Calculated properties

Compound & Symmetry & Case & Functional & Remark & Result & expt. \\
\hline
triclinic C$_8$H$_{14}$O$_6$Se$_2$ & P$\bar{1}$, No. 2 & - & B3LYP+SOC & - & calculated band gap 6.3 eV & - \\
monoclinic Ag$_2$In$_2$Te$_3$Se & Pc, No. 7 & - & r²SCAN0 & - & calculated band gap 2.0 eV & - \\
B3 AlP & - & - & GGA-PBEsol & - & mean electronic relative permittivity 8.303; long-wavelength refractive index (mean over directions) 2.881; birefringence (extraordinary less ordinary index) 0.000 & electronic permittivity 7.54, refractive index 3 (zincblende, 298 K) \\
tetragonal MgTe & P4$_2$/mnm, No. 136 & - & HSE & - & calculated smallest direct gap 3.279 eV; median energy of the optical transitions 6.048 eV & MgTe (zincblende, F-43m): band gap 3.4 eV (direct, low temperature) \\
monoclinic Cr$_3$Rh$_7$ & C2/m, No. 12 & - & r²SCAN & not the ground state & magnetic moment 0.6 μB/atom & - \\
triclinic SrCa$_3$SiGe & P1, No. 1 & - & GGA-PBEsol & - & energy relative to the Pm order -0.229 meV/atom & - \\
Ga2AsSb & R3m & -1% biaxial strain in the (10-10) plane & r²SCAN & - & density of states within about 0.2 eV of the Fermi level 0.020 states/eV per atom & - \\
tetragonal W$_2$B & I4/mcm, No. 140 & uniaxially strained by -1.5% along [001] & r²SCAN & - & lattice constant a 5.586 Å; lattice constant c 4.689 Å; density 17.18 g/cm³; mean distance to the nearest neighbour 2.370 Å; shortest distance from B to its first shell of neighbours 2.345 Å; longest distance from B to its first shell of neighbours 2.383 Å & unstrained W2B (tetragonal, I4/mcm): density 17.09 g/cm³ (theoretical density); unstrained W2B (γ, tetragonal, I4/mcm): a = 5.564, c = 4.74 Å \\